Calculated properties

With MACE-MPA-0 (machine-learned potential), we obtain for PbZn2O3 (#71) a volume of 13.2 Å³/atom.

With SCAN, we obtain for Sc3GaAl2N6 (#8) a volume of 12.1 Å³/atom.

With HSE06+D3, we obtain for CdI2-type SiS2 (#164) a volume of 18.2 Å³/atom. In experiments on SiS2 (I-42d), the volume is 21.34 Å³/atom (diffraction).

Calculations on CoNiCu3 (#8) with PET-OMat-S (machine-learned potential) yield a volume of 11.4 Å³/atom.

Calculations on Zn5HgSe6 (#1) with PET-OMAD-S (machine-learned potential) yield a volume of 21.0 Å³/atom.

With vdW-DF2, we obtain for CdZrO3 (#62) (at a pressure of 20 GPa) a volume of 12.3 Å³/atom.

Calculations on Y6ScInN8 (P2/m) (-1.5% biaxial strain in the (100) plane) with PET-MAD-S 1.6 (machine-learned potential) yield a volume of 13.7 Å³/atom.

With rev-vdW-DF2, we obtain for SnPt2Se6 (#12) (+0.5% uniaxial strain parallel to [010]) a volume of 23.6 Å³/atom.

Calculations on Mo4ReS9Te (#8) with rVV10 yield a volume of 19.4 Å³/atom.

Calculations on Pb5SiO8 (#2) with rev-vdW-DF2 yield a volume of 15.8 Å³/atom.

With GGA-PBEsol, we obtain for shandite Co3Sn2S2 (-0.5% equibiaxial strain in (10-10)) a volume of 14.9 Å³/atom. In experiments on unstrained Co3Sn2S2 (R-3m), the volume is 15.54 Å³/atom (diffraction).

With PET-MAD-S 1.6 (machine-learned potential), we obtain for In6PAs5 (#21) (+3% equibiaxial strain in (100)) a volume of 28.6 Å³/atom.

Calculations on C2H12Ga2N2 (#14) (at a pressure of 4 GPa) with PET-OMat-S+D3(BJ) (machine-learned potential) yield a volume of 7.7 Å³/atom.

With PET-OMat-S (machine-learned potential), we obtain for MoRu4Cu (I422) a volume of 14.4 Å³/atom.

With GGA-PBEsol, we obtain for ordered MgGeSb0.5P0.5As (#1) a volume of 25.3 Å³/atom.

With GGA-PBEsol, we obtain for Au5Si3 (#123) a volume of 16.5 Å³/atom.

Calculations on ordered MoGe0.75Sn0.25 (#38) (at a pressure of 1 GPa) with MACE-MPA-0 (machine-learned potential) yield a volume of 19.1 Å³/atom.

With rev-vdW-DF2, we obtain for Hf3Pt2S7Se3 (#156) a volume of 21.7 Å³/atom.

With r²SCAN, we obtain for Co2Pt3Pd2 (#12) (magnetic ordering: ferromagnetic) a volume of 14.2 Å³/atom.

With GGA-PBEsol, we obtain for Hf3TiP4 (P2/c) a volume of 16.8 Å³/atom.

Calculations on CaPdAgPb2 (#119) with r²SCAN yield a volume of 25.7 Å³/atom.

Calculations on Mn2CoSn (#216) (at a pressure of 15 GPa) with r²SCAN yield a volume of 13.5 Å³/atom.

Calculations on B2 FeSi (+1.5% equibiaxial strain in (111)) with HSE yield a volume of 10.1 Å³/atom.

Calculations on Au4Ga3Pb3 (#156) with PET-OMAD-S (machine-learned potential) yield a volume of 22.5 Å³/atom.

With HSE, we obtain for B-type Sc2O3 (at a pressure of 6 GPa) a volume of 10.7 Å³/atom. Experiment gives Sc2O3 (Ia-3) at ambient pressure a volume of 11.80 Å³/atom (diffraction).

Calculations on Sn5SSe3Te (I4mm) (at 1 GPa) with GGA-PBEsol yield a volume of 26.4 Å³/atom.

With rev-vdW-DF2, we obtain for GeH4 (#15) (remark: doubtful) a volume of 13.2 Å³/atom.

With GGA-PBEsol, we obtain for LiIrSn2O6 (#146) a volume of 11.3 Å³/atom.

With r²SCAN, we obtain for IrSbTe (#31) a volume of 23.2 Å³/atom.

With rev-vdW-DF2, we obtain for NaSr2Pb2B3N6 (#69) a volume of 15.8 Å³/atom.

With GGA-PBEsol, we obtain for Ni5CuGa4 (P4/mmm) a volume of 11.6 Å³/atom.

With HSE, we obtain for ordered CoSbSe0.25S0.75 (#146) a volume of 16.7 Å³/atom.